| Crystal | Space group | System | Theory | Remark | Result | experimental value |
|---|---|---|---|---|---|---|
| CaPtPd2 | P4/mmm | - | PBEsol | - | V/N 17 A^3/atom | - |
| orthorhombic ordered Mg₀.₄Zn₀.₆O | Imm2, no. 44 | under biaxial strain of -3% in the (001) plane | PBEsol | - | V/N 12 A^3/atom | - |
| hexagonal AgCu₇ | P6̄m2, no. 187 | - | r2SCAN | - | lattice parameter a 5.195 Å; c 4.205 Å; mass density 9.340 g/cc; mean nearest-neighbour distance 2.547 Å; smallest first-neighbour distance of copper 2.499 Å; maximum distance from Cu to its first-shell neighbors 2.696 Å | - |
| hexagonal PbAs | P6₃/mmc, no. 194 | - | r²SCAN+rVV10 | - | V/N 26 A^3/atom | - |
| Ag2CdBr2I2 | P1 | - | HSE06 | - | mass density 4.795 g/cc; mean nearest-neighbour distance 2.718 Å; lattice parameter a 6.221 Å; b-axis length 6.378 Å; c 7.767 Å; mean distance d_avg of the 4 nearest atoms from the Cd site 2.724 Å | - |
| trigonal Zn₂LaSrSi₂ | P3̄m1, no. 164 | - | PBEsol | - | density of states N(E) averaged over approximately E_F ± 0.4 eV 0.402 states/eV per atom | - |
| orthorhombic AlCrCd₂O₅ | Ima2, no. 46 | - | r2SCAN | - | highest spin moment of any atom 2.830 μ_B | - |
| Cd5Mg2Te7 | R3m | -0.8% uniaxial strain along [0001] | PBEsol | - | m_h* (harmonic average over directions) 0.218 m_e; strain energy E_s 0.336 meV per atom; σ (uniaxial, tension positive) -0.378 GPa | - |
| monoclinic ordered Hf₁.₅Ti₀.₅O | C2/m, no. 12 | - | SevenNet-0 (machine-learned potential) | - | frequency of the lowest Γ-point optical mode (negative values denote imaginary frequencies) -131.9 1/cm | - |
| tetragonal MoCs₂Br₅I | I4mm, no. 107 | - | HSE06 | - | net magnetization 0.2 μB/atom | - |
| Ba2LaNbO6 | C2/m | -1.5% uniaxial strain along [010] | TM | - | calculated E_g^dir 3.320 eV | - |
| tetragonal MnLi₄Te₄ | I4̄2m, no. 121 | - | r2SCAN | - | single-crystal elastic constant C44 0.95 GPa; highest spin moment of any atom 3.784 μ_B | - |
| GaAsO4 | C2221 | - | r2SCAN | - | lattice parameter a 7.043 Å; b-axis length 7.051 Å; c 7.171 Å; mass density 3.892 g/cc; mean nearest-neighbour distance 1.717 Å | a = 7.059, b = 7.089, c = 7.098 Å (powder X-ray diffraction, on the paper's own axes); GaAsO4 (hexagonal, P3121): density = 4.2 g/cm³ (calculated from X-ray cell) |
| Ti3MnPt12 | Im-3m | - | r2SCAN | - | net magnetization 0.3 μB/atom | - |
| Fe5PtPdNi3 | P4mm | - | PET-OMat-S (machine-learned potential) | - | frequency of the lowest Γ-point optical mode (negative values denote imaginary frequencies) 57.40 1/cm | - |
| tetragonal VS₂ | P4₂/mnm, no. 136 | - | PBEsol | - | mass density 3.814 g/cc; mean nearest-neighbour distance 2.274 Å; lattice parameter a 5.660 Å; c 3.127 Å; mean distance d_avg of the 3 nearest atoms from the S site 2.300 Å | - |
| trigonal ZnLaCsF₆ | P312, no. 149 | - | DD-r²SCANH | - | calculated electronic band gap 11.0 eV | - |
| orthorhombic TaHf₂TiSi₄ | Pmmm, no. 47 | under uniaxial strain of -1.5% in the [100] direction | optB88-vdW | - | density of states N(E) averaged over approximately E_F ± 0.2 eV 0.517 states/eV per atom | - |
| cubic AlMoNb₂ | Pm3̄m, no. 221 | - | PET-MAD-S 1.6 (machine-learned potential) | - | V/N 17 A^3/atom | - |
| trigonal Hg₂Pb₂SSe₃ | P3m1, no. 156 | - | mTASK | - | conduction-band effective mass 0.22 m_e | - |
| Ba2PdO2F2 | I4/mmm | - | SevenNet-l3i5 (machine-learned potential) | - | V/N 18 A^3/atom | volume = 17.19 Å³/atom (diffraction) |
| cubic AlPtTa₆ | Pm3̄, no. 200 | - | MACE-MPA-0 (machine-learned potential) | - | ΔE_f -0.3 eV per atom | - |
| hexagonal Pb₃Si₃N₈ | P6̄, no. 174 | - | GAM | without LO-TO splitting | top zone-centre optical mode 868 1/cm | - |
| tetragonal FeYB | P4/nmm, no. 129 | - | LDA | doubtful | single-crystal elastic constant C44 42.92 GPa; ν_H 0.218; v_L (polycrystal) 4.816 km/s; isotropic aggregate V_S 2.891 km/s; elastic Debye temperature θ_D 385.3 K | - |
| hexagonal Zn₄AuHf | P6/mmm, no. 191 | under uniaxial strain of -0.8% in the [0001] direction | r2SCAN | - | density of states N(E) averaged over approximately E_F ± 0.2 eV 0.330 states/eV per atom; strain energy E_s 0.761 meV per atom; σ (uniaxial, tension positive) -1.589 GPa | - |
| tetragonal AlWMo₂ | P4/mmm, no. 123 | - | SCAN | - | density of states N(E) averaged over approximately E_F ± 0.2 eV 0.800 states/eV per atom; mean carrier speed at the Fermi energy 3.637 10⁵ m/s | - |
| triclinic C₁₈H₄F₄N₄S₄ | P1̄, no. 2 | at 3 GPa | r²SCAN+rVV10 | - | V/N 10 A^3/atom | C18H4F4N4S4 (P-1) at ambient pressure: volume = 12.15 Å³/atom (93 K, diffraction) |
| C15H10O2 | P-1 | - | PET-OMat-S+D3(BJ) (machine-learned potential) | without LO-TO splitting | top zone-centre optical mode 3168 1/cm | - |
| CoIn2SiO6 | R3 | on the lattice of CoIn2GeO6 | PBEsol | - | highest spin moment of any atom 2.565 μ_B | - |
| tetragonal CoZrLiSi | P4₂/mmc, no. 131 | - | PBEsol+DMFT | - | largest screened d-shell local moment in the paramagnetic phase 0.309 μ_B; max. instantaneous d moment 1.418 μ_B; quasi-particle mass in units of the bare band mass 1.513 | - |
| rhombohedral Co₃FeSc₂ | R3̄m, no. 166 | under biaxial strain of -0.8% in the (0001) plane | LDA | - | net magnetization 0.3 μB/atom | - |
| monoclinic In₂Cu₄Au₃ | C2/m, no. 12 | - | PBEsol | - | calculated electronic band gap 0.0 eV | - |